Computed values

Crystal  Space group  Case  Functional  Remark  Result  experiment
rhombohedral Sn2SSe  R-3m  -  MACE-MPA-0 (machine-learned potential)  -  C44 32.99 GPa; Poisson's ratio (Voigt–Reuss–Hill average) 0.330; longitudinal wave velocity of the polycrystalline aggregate 3.765 km/s; transverse acoustic velocity v_T in polycrystalline form 1.897 km/s; Debye temperature from elastic wave velocities 212.5 K  -
gamma-copper(I) iodide  -  +2% biaxial strain in the (111) plane  rSCAN  -  conduction-band effective mass 0.18 m_0  unstrained CuI (F-43m): electron mass = 0.33 m_e (from emission band temperature shift, exciton-electron collision emission)
tetragonal PdCoFe2  P4/mmm  -3% biaxial strain in the (001) plane  r2SCAN  -  magnetic moment 2.04 μB/atom  -
L12 AlPt3  -  -0.8% biaxial strain in the (001) plane  r2SCAN  -  volumetric mass density 17.39 g/cc; nearest-neighbor distance averaged over all atoms 2.729 Å; minimum first-shell coordination distance d_min of Al 2.729 Å; distance from Al to its farthest first-shell neighbor 2.752 Å; lattice strain perpendicular to the (001) planes 0.850 %  unstrained AlPt3 (phase not stated): density = 17.453 g/cm³ (X-ray)
orthorhombic Ge7Si  Pmm2  -  GFN1-xTB (tight binding)  -  volume 24.0 Å^3/atom  -
antifluorite rubidium sulfide  Fm-3m  -  PBE  -  calculated lowest direct bandgap 2.509 eV  -
monoclinic Fe3CoB4  Pm  -  revPBE  doubtful: it includes the strain energy of another functional's geometry  ΔH_f -0.32 eV per atom  -
trigonal Al2GaAs3  P3m1  +1% biaxial strain in the (0001) plane  PBEsol  -  volume 23.1 Å^3/atom  -
cubic SnAuCuAg  F-43m  -  PBE  -  average Fermi velocity 10.53 10⁵ m/s  -
alpha-cesium chloride  Pm-3m  +0.5% biaxial strain in the (001) plane  LDA  without LO-TO splitting  ω_max(Γ) 110 cm⁻¹  CsCl (Pm-3m): highest zone-centre phonon = 101 cm⁻¹ (film, far-infrared transmission)
tetragonal MoZrO5  I4mm  at 8 GPa  rev-vdW-DF2  -  calculated lowest direct bandgap 1.050 eV  -
cubic Rh2Y  Fd-3m  -2.25% biaxial strain in the (001) plane  PBEsol  -  volume 16.9 Å^3/atom  unstrained Rh2Y (Fd-3m): volume = 17.29 Å³/atom (diffraction)
rhombohedral Cu3AuOS  R3m  -  PBE  without LO-TO splitting  ω_max(Γ) 572 cm⁻¹  -
hexagonal Y166  P6/mmm  -  PBE  -  largest local magnetic moment (spin contribution) 2.340 μB  ordered moment = 2.25 μB (for Mn, 2 K, neutron diffraction)
Sb2Ga3N5  R3m  -  LDA  -  calculated electronic band gap 0.00 eV  -
rhombohedral ZnCdS2  R3m  on the lattice of CdZnSe2  HSE06@PBE  -  calculated electronic band gap 1.81 eV  -
hexagonal FeLiN  P63mc  +1.5% uniaxial strain along [0001], other dimensions held  PBEsol  -  frequency of the lowest Γ-point optical mode (negative values denote imaginary frequencies) 57.27 cm⁻¹  -
B20 CoGe  P213  at 20 GPa  PBE  -  frequency of the lowest Γ-point optical mode (negative values denote imaginary frequencies) 157.6 cm⁻¹  -
orthorhombic MoW2NbS8  Pmm2  +2% biaxial strain in the (010) plane  GFN1-xTB (tight binding)  -  volume 17.6 Å^3/atom  -
tetragonal BST50  I4mm  +4.5% shear strain between [001] and [100]  PBEsol  -  conduction-band effective mass 0.80 m_0  -
Ta2NbMoP4  Pmm2  -  r2SCAN  -  volume 15.5 Å^3/atom  -
MoNbS4  -  sheet  PBEsol  -  vacuum work function 6.06 eV  -
monoclinic Ga4SeS3  Pm  -  GW (G₀W₀@PBE)  -  calculated electronic band gap 2.72 eV  -
orthorhombic HgCd2Te3  C2221  -  Stillinger-Weber (force field)  -  volume 33.9 Å^3/atom  -